First-principles data

HSE06 run on Ge2BiAsSe5 [Cm] finished: E_f = -0.16 eV per atom
LDA run on ordered Mg0.5Cd0.5O [#160], P = 8 GPa (remark: doubtful) finished: ⟨ε∞⟩ = 4.611, n_avg (long-wavelength limit, mean over directions) = 2.147
TM run on Mn1 P4 Ru1 [#10] finished: net magnetization = 0.17 μB per atom
N12 run on Ag2ZnO4 [I41/a] finished: E_f = -0.27 eV per atom
r2SCAN+SOC run on ordered TaW0.5Mo0.5 [#123] finished: calculated band-gap energy = 0.00 eV
LDA run on Bi1 O12 Y6 [#148] finished: DOS near EF (about ±0.4 eV) = 0.578 states/eV per atom
HSE06 run on manganese disulfide (MnS2) [#166], (0001) plane strained biaxially by +3.6% finished: net magnetization = 1.00 μB per atom
HSE06 run on RbLiO [P4/nmm], on the lattice of KLiO finished: calculated lowest direct bandgap = 4.732 eV
GGA-PBEsol run on Ti5VAu2 [P-4m2] finished: E_f = -0.37 eV per atom
SevenNet-0 (machine-learned potential) run on O6 Pb3 Sn1 [#146] finished: Debye temperature derived from elastic moduli = 165.4 K
vdW-DF-cx run on LaPtSi [I41md], -0.5% biaxial strain in the (001) plane finished: cell volume per atom = 21.8 Å³/atom
HSE06 run on lithium peroxide (LiO) [#136] (remark: without LO-TO splitting) finished: highest-frequency Γ mode without LO–TO splitting = 941 cm-1; vs measured: LiO (P63/mmc): highest zone-centre phonon = 790 cm⁻¹ (powder, Raman)
HSE06 run on CuAu-ordered Ga0.5Al0.5N, +2.25% shear, axes [100] and [001] finished: calculated band-gap energy = 4.14 eV
rev-vdW-DF2 run on Hf1 Ni1 Pt2 [#139] finished: DOS near EF (about ±0.2 eV) = 0.544 states/eV per atom, mean Fermi velocity ⟨vF⟩ = 3.570 10⁵ m/s
r²SCAN run on NiSn [P63/mmc], +1.5% uniaxial strain along [0001], other dimensions held finished: lowest q = 0 optical phonon frequency ν_opt (minus sign if imaginary) = 131.2 cm-1
AM05 run on Br1 F3 Pd1 Rb1 Tl1 [#6] finished: calculated band-gap energy = 1.39 eV
r²SCAN run on hexagonal gallium(III) phosphide, (10-10) plane strained biaxially by +1.2% finished: calculated band-gap energy = 1.59 eV; vs measured: GaP (P63mc): band gap = 2.19 eV (nanostructure, film, 10 K, photoluminescence excitation)
r²SCAN run on CdHgSe2 [I-42d] finished: E_f = -0.50 eV per atom
GGA-PBEsol run on Ca1 Mg1 O2 [#59] finished: E_f = -2.86 eV per atom
HSE06 run on SrCa3O8 [P2] finished: calculated band-gap energy = 5.20 eV
BEEF-vdW run on Sb1 Sr1 Zn1 [#194] finished: cell volume per atom = 29.1 Å³/atom
r²SCAN run on Hg2 Mg1 Te3 [#44], P = 6 GPa finished: cell volume per atom = 31.0 Å³/atom
PBEsol+DMFT run on Cu1 Ti1 Zr1 [#107] finished: maximum dynamically screened moment of a d shell in the paramagnetic state = 0.112 μB, largest instantaneous d-electron local moment = 1.655 μB, quasiparticle mass renormalization = 1.092
HSE06 run on ordered Al0.2Ga0.8As [#160] finished: calculated band-gap energy = 1.54 eV; vs measured: Al0.2Ga0.8As (alloy, F-43m): band gap = 1.7 eV (film, host layers of quantum well solar cell)